hexagonal Sc2Mn3Ru intermetallic in P6_3/mmc, No. 194 | r2SCAN (remark: the magnetic order is undecided) | ferromagnetic stabilization energy relative to the lowest competing magnetic order: -226 meV per magnetic atom
orthorhombic barium gold indium oxide BaAuInO4 in Pnna, No. 52 | PET-MAD, harmonic, on a structure that the potential relaxed and DFT didn't | minimum optical mode frequency at Γ from a machine-learning force field (MLFF, imaginary modes negative): 48 cm⁻¹ | highest Γ-point phonon frequency without LO-TO splitting (machine-learning potential): 610 cm⁻¹ | minimum phonon frequency over cell-doubling q-points with a machine-learned interatomic potential (negative values denote imaginary frequencies): 35 cm⁻¹ | most negative phonon frequency (MLIP, 0 if no imaginary modes): 0 cm⁻¹ | phonon ω_max (MLIP): 620 cm⁻¹ | mean phonon frequency ⟨ω⟩ (MLIP): 296 cm⁻¹
monoclinic hafnium molybdenum oxide HfMo3O6 in P2_1/c, No. 14 | r2SCAN | net magnetic moment μ: 0.0 μB/atom
corundum-type Mg4Nb2O9 | r2SCAN | heat of formation: -3.0 eV atom⁻¹; vs experimental value: formation enthalpy = -4424 kJ/mol (powder, DSC heat of reaction of MgO with Nb2O5)